Calculated properties

Ag1 Na1 Se1 (#194)
functional: PET-MAD-S 1.6 (machine-learned potential)
C44: 10.07 GPa
polycrystalline Poisson's ratio ν (Hill average): 0.335
isotropic aggregate V_P: 3.144 km/s
transverse sound velocity v_t of the polycrystalline aggregate: 1.568 km/s
Debye temperature Θ_D from the average sound velocity: 185.5 K

CdI2-type HfSe2
functional: TASK
calculated energy gap: 1.37 eV
experiment: band gap = 1.1 eV

Al2 Zr1 (#191)
functional: CHGNet 0.3.0 (machine-learned potential)
volume: 18.4 A^3/atom

Ga1 Ir1 Mg1 (#107), -1% (001) biaxial strain
functional: r2SCAN
minimum optical phonon frequency ω_min at the Γ point (imaginary modes negative): 173.9 1/cm